We ran DFT-PBEsol on ReLaH9 (space group No. 187) (remark: the magnetic order is undecided) and found that its net magnetic moment is 0.05 μB/atom.

We ran rev-vdW-DF2 on K2NH5 (space group No. 8) and found that its volume is 15.5 Å³/atom.

We ran phonons alone in r2SCAN, at 300 K on IrV3B4 (space group No. 187) and found that its mean free path of electrons at 300 K in r2SCAN is 5.2 nm.

In experiments on GaPO4 (P3121), the volume is 12.74 Å³/atom (293 K, diffraction). When GaPO4 (space group No. 9) is calculated with DFT-r2SCAN, the volume is 15.1 Å³/atom.